Formula, Symmetry, Case, observed, Method, Remark, Result
ordered Zn0.1Cd0.3Hg0.6S0.4Te0.6, Pm, -, -, DFT (r2SCAN), -, calculated electronic band gap 0.00 eV
pyrite-type zinc dioxide, -, "Mg on the Zn site (Mg_Zn), Mg doping level: 6.25%", "ZnO2 (Pa-3): band gap 4.5 eV (nanostructure, optical measurement)", hybrid DFT (HSE06), -, calculated width of the largest electronic gap close to EF 4.581 eV; calculated energy gap between occupied and unoccupied states 4.581 eV
YAu4, C2/m, "(100) surface, 10.0 Å film", -, r2SCAN+SOC, -, calculated electronic band gap 0.00 eV
HgBi2, P-3m1, -, -, OFR2, doubtful, average Fermi velocity 6.466 10⁵ m/s
NbMo3, Fm-3m, -, -, vdW-DF-cx, -, density of electronic states g(E) within roughly 0.4 eV on either side of the Fermi level 0.535 states/eV per atom
Ta4Ru, I4/m, "(100) surface, 3.6 Å film", -, hybrid DFT (HSE06), -, calculated electronic band gap 0.00 eV
BiIn3Se6, P2_1/m, -, -, DFT (LDA), -, conduction-band effective mass 0.28 m_0
CaLa2RuO6, P2_1/c, "Sn on the Ca site (Sn_Ca), 1-in-4 replacement", -, r2SCAN+D3(BJ)-ATM, -, net spin magnetic moment per cell 6 Bohr magnetons; max. atomic spin moment ms 1.238 Bohr magnetons
(110) Co2PdAl3 surface, P4/mmm, 7.9 Å thick, -, PBEsol+DMFT, -, largest persistent d-electron local moment in the paramagnet 0.521 Bohr magnetons; maximum instantaneous local moment of a d shell 1.421 Bohr magnetons; quasiparticle mass enhancement 1.625
VNi3, P63/mmc, -, -, hybrid DFT (HSE06), -, formation energy -0.09 eV per atom
CrClBr2, C2/m, "ultrathin sheet, 2L", -, HLE17, -, electron affinity 7.08 eV
Li3PSSe3, Cm, -, -, EV93, doubtful, conduction-band effective mass 1.20 m_0
metallic lithium, -, "(0001)-oriented film, roughly 15 angstroms thick", -, DFT-PBEsol, -, calculated electronic band gap 0.00 eV
ordered Mg0.5Cd0.5S0.5Se0.5, Cm, "neutral Se antisite on the S site (Se_S) (next to 2 Cd and 2 Mg), 36-atom supercell, referenced to the pure elements", -, DFT-PBEsol, -, formation energy E_f 0.29 eV
MnNiGe, Pnma, -, -, hybrid DFT (HSE06), -, total magnetic moment per atom 1.15 Bohr magnetons per atom
ordered Zr0.4Ti0.6C, R-3m, -, -, SOGGA, -, density of electronic states g(E) within roughly 0.4 eV on either side of the Fermi level 0.172 states/eV per atom
MnNi2Cu, I4/mmm, -, -, DFT (r2SCAN), -, total magnetic moment per atom 1.13 Bohr magnetons per atom
In2Sb4Te9, Cm, "ultrathin sheet, 2L", -, r2SCAN+D3(BJ), doubtful, IP 5.23 eV
(110) LaPt3Al2 surface, Cmcm, 19.0 Å thick, -, DFT (r2SCAN), -, calculated electronic band gap 0.00 eV
ScZr2P, Cmcm, -, -, DFT (r2SCAN), -, density of electronic states g(E) within roughly 0.4 eV on either side of the Fermi level 0.832 states/eV per atom
6H-carborundum, P6_3mc, "Ge on the C site (Ge_C) (site 3 of 3), 1-in-24 replacement", -, DFT (r2SCAN), -, energy of substitution 5.21 eV
ordered Hf2.5Ti2.5Ge3, Amm2, "neutral vacancy on the Ge sublattice (V_Ge) (site 3 of 4), 32-atom supercell, referenced to the pure elements", -, hybrid DFT (HSE06), doubtful: it includes the strain energy of another functional's geometry, formation energy E_f 4.46 eV
Co2AlSi2, P-3m1, "Ir substituting for Co, 1 in 18", -, DFT (r2SCAN), -, density of electronic states g(E) within roughly 0.4 eV on either side of the Fermi level 0.314 states/eV per atom
Sr2Pt3Sn, R-3m, "Ba substituting for Sr, 1 in 8", -, DFT (LDA), doubtful: it includes the strain energy of another functional's geometry, energy of substitution 0.46 eV
(0001) Ir3Rh surface, P6_3/mmc, 6.6 Å thick, -, DFT-PBEsol, -, E_surf 2.67 J/m^2
W3Mo3RuIr, R3, "neutral vacancy on the W sublattice (V_W), 32-atom supercell, referenced to the pure elements", -, DFT-PBEsol, -, formation energy E_f 2.59 eV
MgCd3Zn2S6, P31m, "(10-10) surface, 17.9 Å film", -, vdW-DF-cx, -, IP 6.11 eV
(101) Ca3Mg4 surface, I4/mmm, 11.1 Å thick, -, DFT-PBEsol, -, E_vac − EF 3.26 eV
Bi4SeTe5, C2/m, -, -, HSE12, doubtful: so small a gap may close between the k-points, calculated electronic band gap 0.05 eV
FeGa, R-3m, "Sn on the Ga site (Sn_Ga) (site 1 of 3), 1-in-13 replacement", -, SOGGA, -, density of electronic states g(E) within roughly 0.4 eV on either side of the Fermi level 0.765 states/eV per atom; spin polarization P close to the Fermi level -40.96 %; net spin magnetic moment per cell 23.94 Bohr magnetons; max. atomic spin moment ms 2.135 Bohr magnetons
Rb2OsF6, Fm-3m, -, -, SevenNet-l3i5 (machine-learned potential), -, "speed of sound (longitudinal, polycrystalline) 2.260 km/s; S-wave velocity of the polycrystalline material 1.236 km/s; Debye temperature ΘD from the average sound velocity 154.7 K"
Rb4Sr8Bi4O19F, Fmmm, -, -, hybrid DFT (HSE06), doubtful, max. atomic spin moment ms 0.000 Bohr magnetons